When the (001) surface of TiSiGe (space group P2/c) (12.0 Å film) is calculated with DFT-PBEsol, the calculated VBM–CBM gap is 0.00 eV.
We ran DFT-HSE06 on Ge2 Sc2 Se2 Te3 (space group No. 8) and found that its calculated VBM–CBM gap is 0.82 eV.
We ran PBE+D3 on a (10-10) slab of stage-1 LiC<sub>6</sub> (14.9 Å thick film) and found that its calculated VBM–CBM gap is 0.00 eV. Experimentally, bulk LiC6 (P6/mmm) has a band gap of 0 eV (a metal, no gap).
We ran DFT-PBE on Mg5ZnS6 (space group P31m) and found that its calculated VBM–CBM gap is 3.25 eV.
We ran DFT-PBE on a (1 1 0) slab of chalcopyrite silver gallium diselenide (4.3 Å thick film) and found that its calculated VBM–CBM gap is 2.16 eV. Measurements on bulk AgGaSe2 (I-42d) find a band gap of 1.76 eV (single crystal, 295 K, optical absorption edge).
When a (0 1 0) slab of ordered LiGa<sub>0.5</sub>Al<sub>0.5</sub>O<sub>2</sub> (space group No. 12) (7.2 Å thick film) is calculated with HSE06@PBE, the calculated VBM–CBM gap is 4.23 eV.
We ran PBE+D3(BJ) on Se4 Ta1 W1 (space group No. 12) and found that its calculated VBM–CBM gap is 0.00 eV.
We ran revPBE on ordered Zn<sub>0.5</sub>Cd<sub>0.5</sub>Sn<sub>2</sub>O<sub>3</sub> (space group No. 8) and found that its calculated VBM–CBM gap is 1.02 eV.
When a (0 1 0) slab of Ge1 N4 Si2 (space group No. 11) (6.0 Å thick film) is calculated with HSE06@PBE, the calculated VBM–CBM gap is 2.96 eV.
We ran LAK on a (10-10) slab of wurtzite zinc(II) sulfide (space group No. 186) (6.7 Å thick film) and found that its calculated VBM–CBM gap is 3.07 eV. Measurements on bulk ZnS (2H, P63mc) find a band gap of 3.91 eV (2 K, gap at Gamma).
We ran r²SCAN+D3(BJ) on an ultrathin sheet of 4H-gallium(II) selenide (1L) and found that its calculated VBM–CBM gap is 2.56 eV. In the lab, GaSe (P63mc) shows a band gap of 3.5 eV (film, 1 layer, 77 K, scanning tunnelling spectroscopy).
We ran r²SCAN+D3(BJ) on SrZnOS (space group Cmcm) and found that its calculated VBM–CBM gap is 2.94 eV.
When a (11-20) slab of Ge3 S1 Se1 Te1 (space group No. 156) (9.9 Å thick film) is calculated with DFT-HSE06 (remark: doubtful: the cells may differ in a second way, such as a distortion that only some of them made, so their differences needn't come from the stated change), the calculated VBM–CBM gap is 0.92 eV.
When the (11-20) surface of SnSi5 (space group P3m1) (4.0 Å film, hydrogen-capped) is calculated with DFT-r2SCAN, the calculated VBM–CBM gap is 2.32 eV.
We ran revPBE on ordered Cs<sub>2</sub>PbSn<sub>0.5</sub>Ge<sub>0.5</sub>I<sub>6</sub> (space group No. 6) and found that its calculated VBM–CBM gap is 1.97 eV.
We ran HSE06@PBE on GaNbO<sub>4</sub> (gallium orthoniobate) (space group No. 119) and found that its calculated VBM–CBM gap is 3.77 eV.
When As3 Ga3 In1 N1 (space group No. 25) is calculated with PBEsol0, the calculated VBM–CBM gap is 0.60 eV.
When wurtzite magnesium telluride is calculated with DFT-r2SCAN, the calculated VBM–CBM gap is 3.05 eV. In the lab, it shows a band gap of 3.49 eV (β, wurtzite, direct).
We ran DFT-PBEsol on a (1 0 0) slab of Cd2 Hg1 S1 Se2 (space group No. 44) (4.3 Å thick film) and found that its calculated VBM–CBM gap is 1.54 eV.
When KSbF<sub>6</sub> (potassium hexafluoroantimonate(V)) (space group No. 132) is calculated with DFT (LDA), the calculated VBM–CBM gap is 4.42 eV.
We ran DFT-PBE on an ultrathin sheet of Hf1 S6 Sn2 (space group No. 12) (2-layer-thick film) and found that its calculated VBM–CBM gap is 0.95 eV.
When Au1 Cu1 F2 O4 (space group No. 5) is calculated with PBE+D3(BJ), the calculated VBM–CBM gap is 0.47 eV.
We ran PBE+D3(BJ) on InAl3Sb4 (space group Pmm2) and found that its calculated VBM–CBM gap is 0.72 eV.
We ran DFT-HSE06 on ilmenite-type lithium metatantalate and found that its calculated VBM–CBM gap is 5.94 eV. Measurements on LiTaO3 (R3c) find a band gap of 4.7 eV.
We ran DFT (LDA) on an ultrathin sheet of ordered InSe<sub>0.5</sub>S<sub>0.5</sub> (space group No. 160) (2-layer-thick film) and found that its calculated VBM–CBM gap is 0.97 eV.
We ran DFT-PBEsol on a (10-10) slab of Br3 Cs1 Zr1 (space group No. 194) (6.9 Å thick film) and found that its calculated VBM–CBM gap is 0.00 eV.
We ran r²SCAN+D3(BJ) on a sheet of C2As2Te (space group P-3m1) (1 layer) and found that its calculated VBM–CBM gap is 0.00 eV.
When Ge1 P6 Pb3 Sn2 (space group No. 157) is calculated with r²SCAN+D3(BJ), the calculated VBM–CBM gap is 0.79 eV.
We ran PBE+D3(BJ) on TlGaS<sub>2</sub> (thallium gallium sulfide) (space group No. 156) and found that its calculated VBM–CBM gap is 0.26 eV. As measured, TlGaS2 (monoclinic layered, C2/c) has a band gap of 2.46 eV (300 K).
We ran GLLB-SC on ordered SnPI<sub>0.5</sub>Br<sub>0.5</sub> (space group No. 8) and found that its calculated VBM–CBM gap is 0.93 eV.
When a (1 0 0) slab of C38-type manganese aluminum germanide (7.7 Å thick film) is calculated with DFT-PBE, the calculated VBM–CBM gap is 0.00 eV. Measurements on bulk MnAlGe (P4/nmm) find a band gap of 0 eV (metallic, no gap).
We ran DFT-PBE on a (101) surface slab of Ni2 S2 Tl1 (approximately 7 Å thick) and found that its calculated VBM–CBM gap is 0.00 eV.